Computed values

FeAlSb in P3m1, no. 156
functional: r²SCAN+rVV10
volume: 20.8 Å³ per atom

Zn₂HfO₄ in Pc, no. 7
functional: r²SCAN
volume: 11.5 Å³ per atom

VFeSn in Cm
functional: r²SCAN
volume: 15.5 Å³ per atom

Sc2MgGeP4 in P21
functional: r²SCAN+rVV10
volume: 20.6 Å³ per atom

NbGe₃ in P2, no. 3
functional: r²SCAN
volume: 18.0 Å³ per atom

SrLaAl in I4/mmm
functional: r²SCAN
volume: 36.2 Å³ per atom

Sn₂WO₄ in P2₁/c, no. 14
functional: r²SCAN+rVV10
volume: 15.2 Å³ per atom

SrRe₂O₇ in C2/c, no. 15, ISPIN = 1
functional: r²SCAN
volume: 11.9 Å³ per atom

NaSrTiRuO₆ in F4̄3m, no. 216
functional: r²SCAN
volume: 11.6 Å³ per atom

Nb₃V₂Ge in C2/c, no. 15
functional: r²SCAN
volume: 15.9 Å³ per atom

GaSi₃N₅ in P6₃/m, no. 176
functional: r²SCAN
volume: 10.6 Å³ per atom

Ir₄Ge₃ in P2₁/m, no. 11
functional: r²SCAN
volume: 15.6 Å³ per atom

TiRuS3 in Pna21
functional: r²SCAN+rVV10
volume: 16.3 Å³ per atom

RuWO₄N in Pccn, no. 56
functional: r²SCAN+rVV10
volume: 10.8 Å³ per atom

NaAgAl₂S₄ in Pc, no. 7
functional: r²SCANh
volume: 22.1 Å³ per atom

Sn3Bi2 in R-3m
functional: r²SCAN+rVV10
volume: 35.5 Å³ per atom

hafnium(IV) oxynitrate (HfO(NO₃)₂) in C2/c, no. 15
functional: r²SCAN+rVV10
volume: 11.9 Å³ per atom

Al6WO12 in R32
functional: HSE
volume: 8.8 Å³ per atom

A15 Nb₃Cr
functional: r²SCAN
volume: 17.2 Å³ per atom

dibismuth triselenide (Bi₂Se₃) in C2/m, no. 12, ISPIN = 1
functional: r²SCAN+D4
volume: 30.3 Å³ per atom
observed: Bi2Se3 (R-3m): volume 28.38 Å³/atom (diffraction)

SrTa2S6 in P21/c, no spin
functional: r²SCAN
volume: 23.9 Å³ per atom

Zn₂ScF₇ in P1̄, no. 2, ISPIN = 1
functional: r²SCAN
volume: 12.1 Å³ per atom

Pt3RhO5 in P2/m
functional: r²SCAN
volume: 11.9 Å³ per atom

Ru2OBr2Cl4 in C2/m
functional: r²SCAN+rVV10
volume: 22.0 Å³ per atom

VMoCoAgZnSi in P1, no. 1
functional: r²SCAN
volume: 13.4 Å³ per atom

LiMn2Pt2Ga in Pmmm
functional: r²SCAN
volume: 14.3 Å³ per atom

LaCoInO5 in Pbam
functional: r²SCAN+U
volume: 12.8 Å³ per atom

Zn₃Sb₂P₄ in P2₁/c, no. 14
functional: r²SCAN+rVV10
volume: 22.9 Å³ per atom

LaBiOSeS in P4/nmm, no. 129
functional: vdW-DF3-opt2
volume: 23.8 Å³ per atom

InGaV₂O₆ in Cm, no. 8
functional: r²SCAN+U
volume: 11.4 Å³ per atom

BaWCu₂ in Pmma, no. 51
functional: r²SCAN
volume: 22.5 Å³ per atom

BiSnF₅ in Pc, no. 7
functional: r²SCAN+rVV10
volume: 15.3 Å³ per atom